Computed values

| Compound | Symmetry | Case | Functional | Remark | Result | experiment |
|---|---|---|---|---|---|---|
| Pd2Ta | Immm, no. 71 | Pt substituting for Pd, on 1 of 18 sublattice sites | DFT-r2SCAN | - | substitution energy -0.62 eV | - |
| CuPd | R-3m, no. 166 | neutral interstitial C atom, 32 atoms/cell | DFT-HSE06 | - | mean density of states in a window of roughly ±0.4 eV centred on EF 0.296 states/eV per atom | - |
| Sr2CoNbO6 | Fm-3m | - | DFT-HSE06 | - | calculated widest gap in the density of states around EF 3.680 eV; calculated HOMO-LUMO gap 3.680 eV | - |
| ordered GaSb0.5P0.5 | Pmc2_1, no. 26 | - | DFT-HSE06 | - | alloy formation enthalpy from the P63mc parent compounds GaP and GaSb 50.87 meV per atom | - |
| Mg6STe4Se | C2 | - | DFT-PBEsol | doubtful | CBM effective mass 0.24 m0 | - |
| Ag8Au | I4/mmm, no. 139 | - | DFT-HSE06 | doubtful: it includes the strain energy of another functional's geometry | formation energy -0.02 eV per atom | - |
| C4N7PZn4 | P1, no. 1 | - | PET-OMAD-S (machine-learned potential) | - | mean atomic volume 14.0 A^3/atom | - |
| Bi2Te2S | C2/m | - | r2SCAN+D3(BJ) | - | mean atomic volume 31.8 A^3/atom | Bi2Te2S (R-3m): volume = 32.29 Å³/atom (diffraction) |
| Co2La3Ni4 | C2/m, no. 12 | Ba substituting for La (site 2 of 2), on 1 of 9 sublattice sites | DFT-r2SCAN | - | mean density of states in a window of roughly ±0.4 eV centred on EF 0.809 states/eV per atom | - |
| LaScZn2 | P4/mmm | Ca substituting for La, 1 in 8 | DFT-r2SCAN | - | mean density of states in a window of roughly ±0.4 eV centred on EF 0.822 states/eV per atom | - |
| Ag3Au3In4Pd3Sn2 | R3, no. 146 | - | PET-OMat-S (machine-learned potential) | - | formation energy -0.22 eV per atom | - |
| ordered Mg0.5Cd0.5Te | P4/mmm, no. 123 | - | DFT-PBEsol | doubtful: two programs disagree under PBEsol | k at 193 nm 2.378 | - |
| Al3IrPt2 | I4/mmm, no. 139 | neutral Al monovacancy (next to 4 Al, 4 Ir and 4 Pt), 24 atoms/cell | DFT-r2SCAN | doubtful | mean density of states in a window of roughly ±0.4 eV centred on EF 0.213 states/eV per atom | - |
| Al12Ni | Im-3, no. 204 | (001) face, slab thickness = 11.2 Å | DFT (LDA) | doubtful: it includes the strain energy of another functional's geometry | surface energy 1.09 J/m2 | - |
| V5W4 | I4/mmm, no. 139 | Ti substituting for vanadium (8-fold site), on 1 of 15 sublattice sites | MVS | - | mean density of states in a window of roughly ±0.4 eV centred on EF 1.003 states/eV per atom | - |
| Nb8Ta3 | C2/m, no. 12 | Hf substituting for Ta (site 1 of 2), with 16.7% hafnium | DFT-HSE06 | - | mean density of states in a window of roughly ±0.4 eV centred on EF 1.129 states/eV per atom | - |
| AlN7Sc6 | R-3, no. 148 | P substituting for N (next to 6 Sc), on 1 of 14 sublattice sites | DFT (LDA) | doubtful: it includes the strain energy of another functional's geometry | substitution energy 4.37 eV | - |
| CrLi2NaO4 | I-42m, no. 121 | - | DFT-HSE06 | - | calculated Eg 2.18 eV | - |
| AuIn4Ni | P4/mmm, no. 123 | neutral Au monovacancy, 24-atom supercell, elemental reference states | optPBE-vdW | - | formation enthalpy 0.97 eV | - |
| O7P2V | P1, no. 1 | N substituting for O (site 2 of 4), on 1 of 28 sublattice sites | DFT (LDA) | - | total spin moment per cell 3 μB; largest local magnetic moment (spin contribution) 1.086 μB | - |
| ordered Hg0.8Zn0.2S | I-4m2, no. 119 | - | DFT-r2SCAN | - | calculated Eg 0.20 eV | - |
| MgY2GeO6 | R-3 | neutral Ge-on-Mg antisite, 40-atom cell, from the pure elements | DFT-HSE06 | doubtful: it includes the strain energy of another functional's geometry | formation enthalpy 5.69 eV | - |
| O2Ru | P4_2/mnm, no. 136 | (110) face, slab thickness = 12.6 Å | DFT-HSE06 | doubtful: it includes the strain energy of another functional's geometry | surface energy 1.63 J/m2 | - |
| Ga4ScZr | Imm2, no. 44 | (010) face, slab thickness = 13.1 Å | rev-vdW-DF2 | - | calculated Eg 0.00 eV | - |
| CrB-type SiY | Cmcm, no. 63 | (001) face, slab thickness = 5.7 Å | v2-sregTM | - | vacuum work function 3.21 eV | - |
| CuRh5 | C2/m, no. 12 | (110) face, slab thickness = 13.6 Å | DFT-PBEsol | - | mean density of states in a window of roughly ±0.2 eV centred on EF 1.680 states/eV per atom | - |
| V2Pt | Fmmm | (001) surface, 5.9 Å film | DFT-PBEsol | - | mean density of states in a window of roughly ±0.2 eV centred on EF 1.459 states/eV per atom | - |
| ordered Ge0.8Si0.2 | C2/m, no. 12 | - | DFT-PBEsol | - | mean atomic volume 22.3 A^3/atom | - |
| AgAlO8SSe | Cm, no. 8 | - | CAM-B3LYP | - | calculated Eg 7.69 eV | - |
| Re3S4SnTe4 | R3m, no. 160 | - | r2SCAN+D3(BJ)-ATM | - | mean density of states in a window of roughly ±0.4 eV centred on EF 0.390 states/eV per atom | - |
| Ag2BInSe4 | P1, no. 1 | - | DFT-r2SCAN | - | lattice parameter a 8.385 angstrom; lattice constant b 8.385 angstrom; lattice constant c 12.22 angstrom | - |
| MgScGaSe4 | P222 | - | DFT-r2SCAN | - | formation energy -1.24 eV per atom | - |